| Compound | Symmetry | System | Method | Remark | Result | experiment |
|---|---|---|---|---|---|---|
| BaTm2ZnO5 | Pnma | - | B3LYP | - | volume 14 Å³ per atom | volume = 13.57 Å³/atom (diffraction) |
| wolframite-type ZnWO4 | - | - | r²SCAN+rVV10, corrected for spin-orbit coupling | - | formation energy -2.2 eV per atom | formation enthalpy = -1231 kJ/mol (298 K, Kubaschewski's thermochemical tables) |
| TlCl | Pm-3m | - | r²SCAN+rVV10 | of the electrons alone, at long wavelengths | refractive index 2.27; birefringence 0.000 | refractive index = 2.25 (printed as n_e) |
| TaCl3 | C2/m | - | PBEsol | - | volume 24 Å³ per atom | TaCl3 (Fd-3m): volume = 41.17 Å³/atom (diffraction) |
| rock-salt CdO | - | - | rVV10 | the same as its TO mode, since it is a metal in this method | LO phonon at Γ 239 cm⁻¹ | zone-centre LO phonon = 527 cm⁻¹ (cubic) |
| sylvanite (AgAuTe4) | - | - | rev-vdW-DF2 | - | bulk modulus 37 GPa | bulk modulus = 41.1 GPa (low-pressure monoclinic P2/c, single crystal, 300 K, high-pressure XRD) |
| Gd5Si3 | P6_3/mcm | - | AM05 | - | volume 25 Å³ per atom | volume = 25.19 Å³/atom (diffraction) |
| Ba3MgNb2O9 | P-3m1 | - | PBE0 | - | calculated band gap 5.1 eV | - |
| Sc5Sn3 | P6_3/mcm | - | r²SCAN+D3 | - | formation energy -0.8 eV per atom | - |
| BaCuSF | P4/nmm | - | RPBE | - | calculated least direct gap 1.66 eV | band gap = 3.2 eV (optical measurement) |
| ZB GaAs | - | geometry optimized with r2SCAN | mTASK | - | calculated band gap 1.6 eV | band gap = 1.35 eV (ZnS type, 298 K) |
| CeCu2Si2 | I4/mmm | - | r²SCAN+rVV10 | - | formation energy -0.6 eV per atom | - |